DFT results

[BLYP] AlB2-type calcium disilicide, 5 GPa: cell volume per atom = 20 Å3/atom; vs measured: CaSi2 (P-3m1) at ambient pressure: volume 22.25 Å³/atom (diffraction)
[DFT-r2SCAN] Co₂FeCu₇ in Pm: magnetic moment per atom = 0.7 μB/atom